AsIn6P5 (space group Pm), +3% biaxial strain in the (001) plane; GGA-PBEsol; strain energy: 18.10 meV per atom; direction-averaged in-plane stress σ_ip (positive for tension): 3.549 GPa
Ge7Pb4Sn (space group P3m1); PET-MAD-S 1.6 (machine-learned potential); E_f: 0.22 eV per atom
B1 BrNa, at 3 GPa; GGA-PBEsol; electron band mass: 0.30 m_e
F2Ge (space group Pnma); DFT-LDA (remark: doubtful: it includes the strain energy of another functional's geometry); E_f: -2.20 eV per atom [experiment: F2Ge (P212121): formation enthalpy -157.3 kcal/mol (single crystal, 298 K, fluorine bomb calorimetry)]
Nb2Se7Ta2Te, 2D sheet; DFT-LDA; electronic density of states near the Fermi level (within about 0.2 eV): 0.645 states/eV per atom
Au2BrF (space group I41md); SevenNet-0+D3(BJ) (machine-learned potential) (remark: doubtful: it relaxed to a cell whose proportions differ from the given one's by over 8%); bulk modulus B_0: 30 GPa
GaInO6Y2 (space group P-6m2), +2% biaxial strain in the (0001) plane; HSE06@PBE; calculated energy band gap: 3.86 eV
PbMg3S4 (space group R3m), at 4 GPa; MACE-MPA-0 (machine-learned potential); average volume per atom: 24.1 A^3/atom
AlGaInP3 (space group Cm), -1% uniaxial strain along [010]; PET-MAD-S 1.6 (machine-learned potential); strain energy: 0.777 meV per atom; applied uniaxial stress (σ > 0 for tension): -1.116 GPa
GeN2OSi (space group Cm), -3% uniaxial strain along [100], other dimensions held; GGA-PBE (remark: doubtful); m_h* (harmonic average over directions): 4.308 m_e
As2Sn3 (space group Pn-3m); GGA-PBE (remark: doubtful: the k-mesh, or the interpolation on it, may be too coarse); electronic density of states near the Fermi level (within about 0.2 eV): 0.281 states/eV per atom
Mo2Se3Te (space group P3m1), +1.5% biaxial strain in the (0001) plane; DFT-LDA; average volume per atom: 20.9 A^3/atom
Au3Bi3In2Sn (space group P3m1), +1% biaxial strain in the (0001) plane; GGA-PBE; electronic density of states near the Fermi level (within about 0.2 eV): 0.440 states/eV per atom; direction-averaged in-plane stress σ_ip (positive for tension): 0.569 GPa
AsGaInN (space group R3m), -1% biaxial strain in the (11-20) plane; PET-OMat-S (machine-learned potential); strain energy: 1.113 meV per atom; direction-averaged in-plane stress σ_ip (positive for tension): -0.957 GPa
S4SeZn5 (space group I-4m2); PET-OMat-S (machine-learned potential); average volume per atom: 20.9 A^3/atom
β-GaSe (space group P63/mmc); DFT-LDA; bulk modulus B_0: 36 GPa [experiment: GaSe (P-6m2): bulk modulus 28.6 GPa (the Reuss average, which is a lower bound, from measured elastic constants)]
RuCo2 (space group I4/mcm); GGA-PBEsol; E_f: 0.55 eV per atom
alpha-GeTe (space group R3m), +3% biaxial strain in the (0001) plane, other dimensions held; GGA-PBE; calculated min. direct gap: 0.628 eV
rock-salt OTi; GFN1-xTB (tight binding); electronic density of states near the Fermi level (within about 0.2 eV): 3.461 states/eV per atom; average Fermi velocity: 1.252 10⁵ m/s; energy relative to the C2/m phase: 344.5 meV per atom
TiPt2Se3S3, sheet, on the lattice of SnPt2Se3S3; DFT-LDA (remark: doubtful); workfunction: 5.45 eV
MoNb (space group Cmmm); GGA-PBEsol; bulk modulus B_0: 232 GPa
ZrSnS2Se2 (space group C2), +1.5% uniaxial strain along [010]; GGA-PBEsol (remark: doubtful: it relaxed to a cell whose proportions differ from the given one's by over 8%); strain energy: 0.208 meV per atom; applied uniaxial stress (σ > 0 for tension): 0.153 GPa
brookite O2Ti, -3% uniaxial strain along [010]; PET-OMAD-S+D3(BJ) (machine-learned potential); average volume per atom: 10.4 A^3/atom [experiment: unstrained O2Ti (Pbca): volume 10.72 Å³/atom (diffraction)]
Ge5Si9 (space group R3m); GGA-PBEsol (remark: doubtful); static dielectric constant ε_0: 14.6